| Crystal | Space group | System | experimental value | Functional | Remark | Theoretical smallest direct gap [eV] |
|---|---|---|---|---|---|---|
| SnGeO$_{4}$ | I$\bar{4}$m2 | - | - | HSE06@PBE | - | 3.701 |
| Al$_{2}$GaSb$_{3}$ | P3m1 | - | - | PBEsol | - | 0.378 |
| Ga3PAsSb | Imm2 | (100) surface, 8.2 Å film | - | PBEsol | - | 0.669 |
| Mg$_{4}$I$_{5}$Br$_{3}$ | Cm | - | - | LDA | - | 3.448 |
| arsenic telluride | C2/m | - | band gap 1.0 eV (298 K) | PBE+D3(BJ) | - | 0.440 |
| ZrSSe | P3m1 | sheet, 5 layers | - | HSE06@PBE | - | 2.179 |
| copper(I) chloride | - | (110) slab, thickness ~9 Å, F replacing the outermost Cl atoms | - | HSE06 | - | 2.764 |
| GeSSe | P2$_{1}$/m | two-dimensional crystal, 3L | - | r²SCAN+D3(BJ) | doubtful: the gap is so narrow that the bands may be crossed or inverted | 0.296 |
| rock-salt scandium nitride(001) surface | Fm$\bar{3}$m | 11.3 Å thick layer | bulk ScN (rock-salt, Fm-3m): smallest direct gap 2.1 eV | r2SCAN | - | 0.388 |
| β-GaAlO$_{3}$(100) surface | C2/m | 5.9 Å thick layer | GaAlO3 (alloy, R-3c): band gap 6.45 eV (film, XPS energy-loss onset) | HSE06@PBE | - | 4.704 |
| GeSnSTe(11$\bar{2}$0) surface | R3m | 8.3 Å thick layer | - | HSE06@PBE | - | 1.476 |
| SnSiO4 | Cmmm | (010) surface, 9.8 Å film | - | HSE06@PBE | - | 2.990 |
| β-Si3N4 | P63/m | (0001) surface, 4.4 Å film | bulk Si3N4 (cubic spinel, Fd-3m): band gap 4.8 eV (powder, soft X-ray absorption and emission spectroscopy) | PBE0@PBE | - | 3.529 |
| ZnMgSSe | P3m1 | - | - | GLLB-SC | - | 3.028 |
| alpha-GeSe | Pnma | sheet, 2 layers | GeSe (Pnma): smallest direct gap 1.52 eV (nanostructure, 4 layers, diffuse reflectance) | LDA | - | 1.012 |
| ZnMgO$_{2}$(11$\bar{2}$0) surface | R$\bar{3}$m | 7.5 Å thick layer | ZnMgO2 (alloy, P63mc): band gap 4.5 eV (film) | PBE0@PBE | - | 3.344 |